Simulation summary

compound  symmetry  system  method  remark  volume [Å3/atom]  measured
BaCr4Cu3O12  R-3, no. 148  -  PBE+U  -  10.5  -
TiZr2TaSe8  C2/m  +0.75% biaxial strain in the (100) plane  GFN1-xTB (tight binding)  doubtful: it relaxed to a cell whose proportions differ from the given one's by over 8%  21.5  -
MgO4Zn3  P3m1, no. 156  (0001) biaxial strain, ε = -1.2%  rigid-ion Morse (force field)  -  11.6  -
HfTa3O8  C2/m  -  r2SCAN meta-GGA  -  12.0  -
Nb2O10Zr3  C2/m, no. 12  -  DFT (PBEsol)  -  10.5  -
BrI2PbRb  Pmmm, no. 47  -  DFT (PBEsol)  -  43.1  -
HfPd5  F-43m, no. 216  at 2.5 GPa  DFT (PBE)  -  16.2  -
1T-HfSe2  P-3m1  -  optB88-vdW  -  25.7  -
ZrSnSe4  I-4  -  DFT-LDA  -  28.9  -
Ba2TiMoO6  P4/mmm  -1.2% uniaxial strain along [110]  DFT (PBEsol)  -  12.7  -
Mo4S3Te5  Pm  +1.5% biaxial strain in the (001) plane  PBE+D3(BJ)  -  22.3  -
Si2TiV  Pmm2, no. 25  (010) biaxial strain, ε = +1.2%  r2SCAN meta-GGA  -  13.8  -
AgLiS6Ta2  Cmmm, no. 65  at 6 GPa  rev-vdW-DF2  -  18.8  -
zinc-blende GaN  F-43m  -  PET-OMAD-S (machine-learned potential)  -  11.4  GaN (P63mc): volume = 11.52 Å³/atom (diffraction)
BiVSe4  Cmmm  -  DFT (PBEsol)  -  25.8  -
AlAs3In3Sb  Pmm2, no. 25  -  PET-OMAD-S (machine-learned potential)  -  28.3  -
defect chalcopyrite CdGa2Se4  -  (001) biaxial strain, ε = -3%  r2SCAN meta-GGA  -  25.4  unstrained CdGa2Se4 (I-4): volume = 25.28 Å³/atom (diffraction)
Ag2CoO7P2  C2/c, no. 15  -  PBE+U  -  14.6  -
SnZrO3  R3m  -  SevenNet-l3i5 (machine-learned potential)  -  15.3  -
MnMoO4  Cmmm, no. 65  (010) biaxial strain, ε = -0.5%  DFT-LDA  -  9.6  unstrained MnMoO4 (C2/m): volume = 14.23 Å³/atom (diffraction)
AsMo  I4_1md, no. 109  (001) biaxial strain, ε = +1%  revPBE  -  16.8  -
S3SeZr2  P3m1, no. 156  -  PBE+D3(BJ)  -  22.4  -
Cl6PRbSn2  P4/mmm, no. 123  -  DFT (PBE)  -  33.1  -
Mn3OPt  P-4m2, no. 115  +0.8% [110] uniaxial strain  r2SCAN meta-GGA  -  13.5  -
CuPt  Pmmn, no. 59  -  EAM (force field)  -  12.9  -
C5Hf4Ti  Immm, no. 71  -  MACE-MPA-0 (machine-learned potential)  -  12.2  -
GeMg2O6W  R3, no. 146  -  DFT (PBE)  -  11.4  -
BeZn2  Amm2, no. 38  (100) biaxial strain, ε = +1%  DFT (PBE)  -  12.8  -
Co6FeMn  P4/mmm, no. 123  -  DFT (PBE)  -  11.1  -
Bi2K3Li3  P-6m2, no. 187  -  PET-OMat-S (machine-learned potential)  -  35.1  -
Cd3Hg2Te7Zn2  R3m, no. 160  -  CHGNet 0.3.0 (machine-learned potential)  -  34.5  -
Bi2WO6  Aea2  +1.6% uniaxial strain along [001]  SevenNet-0 (machine-learned potential)  -  14.7  unstrained Bi2WO6 (Pca21): volume = 13.53 Å³/atom (296 K, diffraction)